{"formula": "monoclinic Pb₅Te₂I₆", "sg": "C2/m, #12", "xc": "TASK", "computed lowest direct bandgap [eV]": 2.307}
{"formula": "NbNi2", "sg": "P63/mmc", "case": "-3% biaxial strain in the (0001) plane, other dimensions held", "xc": "r2SCAN meta-GGA", "density of states within about 0.4 eV of the Fermi energy [states/eV per atom]": 1.222, "total energy per atom referenced to zero strain [meV per atom]": 42.20, "mean biaxial stress (tension positive) [GPa]": -18.70}
{"formula": "cubic Ba₂FePbO₆", "sg": "Fm3̄m, #225", "case": "at 6 GPa", "xc": "LDA+U+SOC", "remark": "not the ground state", "density of states within about 0.2 eV of the Fermi energy [states/eV per atom]": 0.125, "largest atomic spin magnetic moment [Bohr magnetons]": 3.594, "largest single-atom μ_orb (magnitude) [Bohr magnetons]": 0.015}
{"formula": "Sn2BiAsSe2S3", "sg": "Cm", "xc": "r2SCAN meta-GGA", "remark": "doubtful: the gap is so narrow that the bands may be inverted", "hole effective mass (harmonic mean over directions) [m_e]": 0.394}
{"formula": "rhombohedral Rb₅LiSbAs", "sg": "R3m, #160", "xc": "PET-OMat-S (machine-learned potential)", "formation enthalpy [eV/atom]": -0.36}
{"formula": "Zr2FeN", "sg": "P63/mmc", "xc": "HSE12s", "net magnetization [μ_B/atom]": 0.33}
{"formula": "Ge8SiC7", "sg": "P3m1", "case": "+1.6% biaxial strain in the (0001) plane", "xc": "GFN1-xTB (tight binding)", "volume per atom [Å³/atom]": 14.6}
{"formula": "tetragonal AlTiPt₆", "sg": "P4/mmm, #123", "xc": "r2SCAN meta-GGA", "formation enthalpy [eV/atom]": -0.86}
{"formula": "cubic Li₂ZnTi₃O₈", "sg": "P2₁3, #198", "case": "-1.6% biaxial strain in the (001) plane", "xc": "r2SCAN meta-GGA", "remark": "without LO-TO splitting", "top zone-centre optical mode [1/cm]": 738}
{"formula": "rock-salt TaC", "sg": "Fm-3m", "case": "-1.2% biaxial strain in the (111) plane", "lab value": "unstrained TaC (Fm-3m): volume 11.04 Å³/atom (diffraction)", "xc": "PET-OMat-S (machine-learned potential)", "volume per atom [Å³/atom]": 11.1}
{"formula": "tetragonal Ti₅Mo₃", "sg": "P4/mmm, #123", "case": "-2.25% uniaxial strain along [001]", "xc": "PBEsol+DMFT", "maximum long-time d-shell magnetic moment in the paramagnetic phase [Bohr magnetons]": 0.181, "highest instantaneous on-site magnetic moment of the d electrons [Bohr magnetons]": 1.763, "quasiparticle mass enhancement 1/Z": 1.170}
{"formula": "UPt4Cu", "sg": "F-43m", "xc": "rVV10", "remark": "doubtful: the cells may be in different spin or electronic states, so their differences needn't come from the stated change", "density of states within about 0.2 eV of the Fermi energy [states/eV per atom]": 1.499}
{"formula": "tetragonal MnNb₂O₆", "sg": "P4₂/mnm, #136", "case": "on the lattice of CuNb2O6", "xc": "PBEsol+DMFT", "computed energy band gap [eV]": 2.12}
{"formula": "trigonal GaAlAs₂", "sg": "P3m1, #156", "xc": "QSGW", "computed energy band gap [eV]": 2.10}
{"formula": "orthorhombic Ga₂HfO₅", "sg": "Cmcm, #63", "xc": "revTPSS", "electron effective mass m* [m_e]": 0.35}
{"formula": "trigonal Ba₃CaRh₂O₈", "sg": "P3̄m1, #164", "xc": "HSE06 hybrid DFT", "largest atomic spin magnetic moment [Bohr magnetons]": 0.591}
{"formula": "tetragonal Cs₂FeBrF₆", "sg": "I4/mmm, #139", "case": "+2.4% uniaxial strain along [110]", "xc": "LDA+U", "volume per atom [Å³/atom]": 18.6}
{"formula": "rhombohedral LaPt₅", "sg": "R3m, #160", "xc": "rVV10", "density of states within about 0.4 eV of the Fermi energy [states/eV per atom]": 0.942}
{"formula": "Cu4Ag2Al9", "sg": "C2/m", "xc": "EAM (force field)", "remark": "without LO-TO splitting", "top zone-centre optical mode [1/cm]": 292}
{"formula": "Cs2NaVI6", "sg": "P-3m1", "xc": "PBEsol+DMFT", "maximum long-time d-shell magnetic moment in the paramagnetic phase [Bohr magnetons]": 2.176, "highest instantaneous on-site magnetic moment of the d electrons [Bohr magnetons]": 2.429}
{"formula": "rhombohedral Sr₂MnGa₂O₆", "sg": "R3̄m, #166", "case": "at 5 GPa", "xc": "TASK", "computed energy band gap [eV]": 0.00}
{"formula": "VAlO3", "sg": "P63/mmc", "case": "spins parallel", "xc": "r2SCAN meta-GGA", "computed energy band gap [eV]": 0.46}
{"formula": "C8H8N2O2", "sg": "C2/c", "case": "at 3 GPa", "xc": "r2SCAN+D3(BJ)", "lowest zone-center optical phonon frequency (negative if imaginary) [1/cm]": 93.80}
{"formula": "tetragonal Ta₂MnPt₉", "sg": "P4/mmm, #123", "case": "on the lattice of Zr2MnPt9", "xc": "HISS", "net magnetization [μ_B/atom]": 0.42}
{"formula": "Rb3AgH4", "sg": "Imm2", "xc": "HSE06 hybrid DFT", "electron effective mass m* [m_e]": 0.78}
{"formula": "trigonal Fe₅S₆", "sg": "P3̄1c, #163", "xc": "GGA-PBEsol", "volume per atom [Å³/atom]": 12.7}
{"formula": "thortveitite-type Sc₂Si₂O₇", "case": "at 10 GPa", "xc": "evGW0@r2SCAN", "computed energy band gap [eV]": 8.14}
{"formula": "CdSnSeTe", "sg": "Amm2", "xc": "r2SCAN+rVV10", "ρ_calc [g/cc]": 6.540, "mean nearest-neighbour distance [Å]": 2.846, "a [Å]": 4.371, "lattice parameter b [Å]": 4.091, "unit cell dimension c [Å]": 12.43, "avg. NN distance at the Cd site (5 neighbors) [Å]": 2.996}
{"formula": "monoclinic Os₂Al₃Ga", "sg": "C2, #5", "xc": "PET-OMat-S (machine-learned potential)", "arithmetic mean of the Voigt and Reuss shear moduli [GPa]": 100.0, "Young's modulus E in the Hill approximation [GPa]": 253.7, "Poisson's ratio (Hill)": 0.268, "aggregate compressional wave velocity V_P [km/s]": 5.535, "polycrystalline shear wave velocity [km/s]": 3.116, "θ_D from elastic constants [K]": 425.6}
{"formula": "monoclinic V₄Pd₅Pt₃", "sg": "C2, #5", "case": "+3% biaxial strain in the (001) plane", "xc": "PET-OMat-S (machine-learned potential)", "volume per atom [Å³/atom]": 15.0}
{"formula": "rhombohedral LaYScAlO₆", "sg": "R3, #146", "xc": "r2SCAN meta-GGA", "remark": "doubtful: it includes the strain energy of another functional's geometry", "formation enthalpy [eV/atom]": -3.74}
{"formula": "rhombohedral B₅PAs₄", "sg": "R3m, #160", "xc": "GFN1-xTB (tight binding)", "computed energy band gap [eV]": 1.39}